First-principles data

According to DFT-PBE, Cd2SeTe in R3m (-1% isotropic strain within the (0001) plane) has an energy relative to the unstrained cell of 1.448 meV/atom and a mean in-plane stress, positive in tension of -0.712 GPa.

At the DFT-PBE level, PtNi5 in P2/m shows a lattice constant a of 4.390 Å, a lattice constant b of 2.605 Å, a lattice constant c of 6.214 Å, a density of 11.41 g/cm³, a mean distance to the nearest neighbour of 2.497 Å and a β of the conventional cell of 90.76 °.

According to DFT-HSE06, cristobalite-like boron phosphate (-1% strain applied along the [110] axis) has a calculated band gap of 9.25 eV.

According to PET-OMAD-S (machine-learned potential), CsIn4Se3 in P4/mmm has a lowest optical phonon at the zone centre (negative if imaginary) of -43.43 cm⁻¹.

According to DFT-HSE06, MgZrO3 (magnesium zirconate) in P4mm has a calculated band gap of 3.74 eV.

According to WC, wurtzite InP in P63mc (-1% uniaxial strain along [0001]) has a calculated band gap of 0.58 eV. Experiment gives InP (P63mc) a band gap of 1.42 eV (nanostructure, 300 K, photoluminescence).

At the LAK level, a two-dimensional (2D) nanosheet of WTe2 (tungsten telluride) shows an ionization energy of 4.68 eV.

At the DFT (LDA) level, polar orthorhombic hafnia in Pca21 shows a volume of 10.6 Å³/atom. In experiments on HfO2 (P21/c), the volume is 11.53 Å³/atom (diffraction).